DFT results

- β-LiAl: DFT-r2SCAN volume 16 Å³ per atom
- Pt2Al3 in P-3m1, -0.5% uniaxial strain along [0001]: DFT-PBEsol volume 16 Å³ per atom
- tetragonal Sc$_2$InN$_3$ in I4/mmm, #139, [001] axis strained uniaxially by +1.2%: PET-OMAD-S (machine-learned potential) volume 12 Å³ per atom
- tetragonal NaZnSb in P4/nmm, #129, -1% biaxial strain parallel to (001): PET-OMAD-S (machine-learned potential) volume 24 Å³ per atom [experiment: unstrained NaZnSb (P4/nmm): volume 24.61 Å³/atom (diffraction)]
- hexagonal NaAuTe in P6$_3$/mmc, #194: PET-OMAD-S (machine-learned potential) volume 26 Å³ per atom [experiment: volume 25.54 Å³/atom (diffraction)]
- shandite-type Ni$_3$Sn$_2$S$_2$ in R$\bar{3}$m, #166: DFT-r2SCAN volume 16 Å³ per atom [experiment: volume 16.19 Å³/atom (diffraction)]
- half-Heusler TiNiSb: DFT-PBEsol volume 17 Å³ per atom [experiment: volume 16.92 Å³/atom (diffraction)]
- GaSb: PET-OMAD-S (machine-learned potential) volume 29 Å³ per atom
- rock-salt MgS in Fm-3m: PET-OMAD-S (machine-learned potential) volume 17 Å³ per atom [experiment: volume 17.61 Å³/atom (diffraction)]
- Au, -1.5% biaxial strain parallel to (110): BLYP volume 20 Å³ per atom [experiment: unstrained Au (Fm-3m): volume 16.96 Å³/atom (diffraction)]
- hexagonal CaZn$_5$ in P6/mmm, #191: PET-OMAD-S (machine-learned potential) volume 17 Å³ per atom
- zinc blende ZnS in F$\bar{4}$3m, #216, pressure: 6 GPa: CHGNet 0.3.0 (machine-learned potential) volume 19 Å³ per atom [experiment: ZnS (F-43m) at ambient pressure: volume 19.78 Å³/atom (diffraction)]
- AlInP2 in P-4m2: GFN1-xTB (tight binding) volume 24 Å³ per atom
- Nowotny–Juza LiZnN, +1.5% biaxial strain parallel to (111): DFT (LDA) volume 9 Å³ per atom [experiment: unstrained LiZnN (F-43m): volume 9.67 Å³/atom (diffraction)]
- TiW7 in Im-3m: DFT-PBE volume 16 Å³ per atom
- cubic HgZnP in F$\bar{4}$3m, #216: PET-MAD-S 1.6 (machine-learned potential) volume 20 Å³ per atom
- CsCl-type RuAl: DFT (LDA) volume 13 Å³ per atom [experiment: volume 13.39 Å³/atom (diffraction)]
- tetragonal PtAu in P4/mmm, #123: DFT-PBE volume 17 Å³ per atom
- trigonal VWCN in P3m1, #156: DFT-PBE volume 10 Å³ per atom
- half-Heusler TiIrSb: DFT-PBEsol volume 19 Å³ per atom
- NaCl: DFT-PBE volume 23 Å³ per atom [experiment: volume 22.43 Å³/atom (298 K, diffraction)]
- rock salt NbC, +1.6% biaxial strain parallel to (111): MEAM (force field) volume 12 Å³ per atom [experiment: unstrained NbC (Fm-3m): volume 11.16 Å³/atom (diffraction)]
- NaN3 in R-3m, started as R3m: vdW-DF-C09 volume 14 Å³ per atom
- AlAs, pressure: 0.5 GPa: rVV10 volume 24 Å³ per atom [experiment: AlAs (F-43m) at ambient pressure: volume 22.67 Å³/atom (diffraction)]
- Heusler YAu$_2$In: DFT (LDA) volume 20 Å³ per atom [experiment: volume 20.58 Å³/atom (diffraction)]
- tetragonal ordered AlP$_{0.5}$Sb$_{0.5}$ in P$\bar{4}$m2, #115: DFT-PBEsol volume 25 Å³ per atom
- cubic NiCu$_2$Al in F$\bar{4}$3m, #216: DFT-PBEsol volume 12 Å³ per atom
- δ′-LiAl3 in Pm-3m: DFT-PBEsol volume 16 Å³ per atom
- tetragonal rutile SnO$_2$, pressure: 4 GPa: revPBE+D3 volume 13 Å³ per atom [experiment: SnO2 (P42/mnm) at ambient pressure: volume 11.91 Å³/atom (diffraction)]
- cubic BN in F$\bar{4}$3m, #216: DFT-PBE volume 6 Å³ per atom [experiment: volume 5.91 Å³/atom (diffraction)]
- trigonal ordered In$_{0.5}$Ga$_{0.5}$N in P3m1, #156: DFT-PBE volume 14 Å³ per atom
- CuPt-ordered InP$_{0.5}$As$_{0.5}$: DFT-PBE volume 28 Å³ per atom